r²SCAN predicts that Zr5CN4 (space group P-6m2) has a calculated bandgap of 0.00 eV.
r²SCAN gives HgTe (space group P3221) (-2% biaxial strain in the (11-20) plane) a min. optical phonon freq. at Γ (imag. as negative) of 22.40 cm⁻¹.
PBEsol gives Ca₂PdPtGe₆ (space group Amm2) a V/N of 19.5 Å^3/atom.
r²SCAN gives Li2BeS2 (space group Ibam) a static dielectric constant κ of 19.8.
LDA gives Ca₂LaSc (space group P4mm) an enthalpy of formation of 0.09 eV atom⁻¹.
MACE-MPA-0 (machine-learned potential) predicts that Na₂InSbIBr₅ (space group P1) has a polycrystalline transverse sound velocity of 1.132 km/s and a Debye temperature from elastic wave velocities of 114.3 K.
r²SCAN gives Pb₃CdSnS₅ (space group R3m) (+1% uniaxial strain along [0001]) (remark: without LO-TO splitting) a highest phonon wavenumber at q = 0 (without LO–TO splitting) of 246 cm⁻¹.
r2SCAN+rVV10 gives Mg₃SSe₂ (space group Immm) (-2% biaxial strain in the (001) plane) a ΔE vs. the undeformed cell of 8.081 meV per atom and an average in-plane stress (σxx + σyy)/2 (tensile > 0) of -3.413 GPa.
r2SCAN+D3(BJ) gives HfSn2S3Se3 (space group R3) a V/N of 24.8 Å^3/atom.
PBEsol gives ordered ZrGa₀.₅Al₁.₅ (space group R-3m) a min. optical phonon freq. at Γ (imag. as negative) of 113.5 cm⁻¹.
PBEsol gives MgZnO2 (space group P4/mmm) (-1.5% uniaxial strain along [110]) a calculated minimum vertical band gap of 2.838 eV. Measurements on MgZnO2 (alloy, P63mc) find a band gap of 4.5 eV (film).
SG4 gives Cu₆Zn₂N (space group P4/mmm) a near-Fermi-level density of states (DOS, window half-width ≈ 0.2 eV) of 0.268 states/eV per atom.